Computed values

TiNbSi<sub>2</sub> (100) surface (space group Immm, no. 71), 3.6-Å-thick slab
functional: MACE-MPA-0 (machine-learned potential)
surface energy γ: 1.88 J/m^2

Ti3Ta2Si3 (space group Ama2)
functional: r2SCAN meta-GGA
formation energy from the elements: -0.70 eV per atom

In<sub>2</sub>PSb (11-20) surface (space group R-3m, no. 166), 4.0-Å-thick slab
functional: PBE+D4
computed band gap: 0.00 eV

SnHfS<sub>3</sub> (010) surface (space group Pnma, no. 62), 5.5-Å-thick slab
functional: DFT-LDA
ionization energy: 5.91 eV

VPtSi (110) surface (space group F-43m, no. 216), 8.2-Å-thick slab
functional: DFT (PBEsol)
magnetization M: 0.31 Bohr magnetons per atom

HfTaC<sub>2</sub> (space group R-3m, no. 166)
functional: DFT (PBEsol)
electronic density of states near the Fermi level (within about 0.4 eV): 0.268 states/eV per atom

WMoS<sub>2</sub>Se<sub>2</sub> (space group Cm, no. 8)
functional: DFT-LDA
remark: doubtful: it includes the strain energy of another functional's geometry
formation energy from the elements: -0.85 eV per atom

Fe3Si (space group Fm-3m), (110) surface, 3.9 Å film
functional: MACE-MPA-0 (machine-learned potential)
surface energy γ: 2.17 J/m^2

HfTiO4 (space group I-4m2)
functional: DFT (PBE)
atomic volume: 12.9 Å3/atom

InGaSe<sub>2</sub> (space group P6<sub>3</sub>mc, no. 186)
functional: optB86b-vdW
computed direct band gap: 0.348 eV

Zn<sub>2</sub>SSe (11-20) surface (space group P3m1, no. 156), 7.9-Å-thick slab
functional: Stillinger-Weber (force field)
surface energy γ: 1.04 J/m^2

LiRuN (space group P6<sub>3</sub>mc, no. 186), +1.6% biaxial strain in the (0001) plane, indexed on the ordered cell
functional: r2SCAN meta-GGA
computed widest gap in the density of states around E<sub>F</sub>: 0.438 eV
computed gap between the highest occupied and lowest unoccupied levels: 0.438 eV

Ge<sub>2</sub>CO<sub>2</sub> (space group I-4m2, no. 119), atomically thin sheet, 5L
functional: PBE+D3(BJ)
electron affinity χ: 6.03 eV

In<sub>2</sub>Al<sub>2</sub>N<sub>3</sub>P (space group Pmm2, no. 25), point defect Zn<sub>Al</sub> (next to 2 N), site fraction 1/8
functional: r2SCAN meta-GGA
electronic density of states near the Fermi level (within about 0.4 eV): 0.083 states/eV per atom

Ge<sub>7</sub>Si (space group Pmm2, no. 25), point defect V<sub>Ge</sub><sup>0</sup> (site 1 of 5), +3% equibiaxial strain in (100) ∥ cubic {110}, supercell size: 32 atoms, μ at the Si-rich limit
functional: DFT (PBE)
remark: doubtful: it includes the strain energy of another functional's geometry
E<sub>form</sub>: 2.52 eV

rutile HfO2 (space group P42/mnm), (001) surface, 6.4 Å film
functional: HSE03
ionization energy: 7.43 eV

Ca<sub>2</sub>ZnN<sub>2</sub> (space group I4/mmm, no. 139), point defect V<sub>N</sub><sup>0</sup>, supercell of 25 atoms
functional: TPSS
computed widest gap in the density of states around E<sub>F</sub>: 0.844 eV
computed gap between the highest occupied and lowest unoccupied levels: 0.000 eV
experiment: undoped Ca2ZnN2 (crystalline Ca2ZnN2, I4/mmm): band gap 1.6 eV (powder)

stishovite (SiO<sub>2</sub>), (001) facet, 6.7-Å-thick slab
functional: DFT (PBE)
remark: doubtful: it includes the strain energy of another functional's geometry
surface energy γ: 2.60 J/m^2
experiment: SiO2 (amorphous): mean surface energy 0.27 J/m² (surface enthalpy)

AlN, point defect Mg<sub>Al</sub>, -0.5% (0001) epitaxial strain, dopant fraction 1/18
functional: DFT (PBEsol)
lattice parameter a: 3.098 angstrom
unit-cell edge length c: 5.040 angstrom
average nearest-neighbor distance at the 4-coordinate dopant site: 2.031 angstrom
volumetric strain based on volume per atom: 0.827 %

GaAl<sub>4</sub>As<sub>5</sub> (100) surface (space group Imm2, no. 44), 4.1-Å-thick slab
functional: RPBE
remark: doubtful: the k-points may have missed a band edge, or a crossing of bands
electron affinity χ: 3.37 eV

C54 TiSi<sub>2</sub> (space group Fddd, no. 70), point defect B<sub>i</sub><sup>0</sup>, supercell of 36 atoms
functional: DFT (PBEsol)
electronic density of states near the Fermi level (within about 0.4 eV): 0.310 states/eV per atom

Sn<sub>2</sub>SiGeO<sub>8</sub> (space group Immm, no. 71)
functional: r2SCAN meta-GGA
bulk elastic modulus: 243 GPa

GeBi<sub>2</sub>S<sub>2</sub>Te<sub>2</sub> (space group R3m, no. 160)
functional: DFT-LDA
atomic volume: 26.8 Å3/atom

In2GaAlO6 (space group P-6m2), Sn substituting for Al, 1 in 4
functional: DFT (PBE)
lattice parameter a: 3.368 angstrom
unit-cell edge length c: 12.24 angstrom
average nearest-neighbor distance at the 5-coordinate dopant site: 2.065 angstrom
volumetric strain based on volume per atom: 3.380 %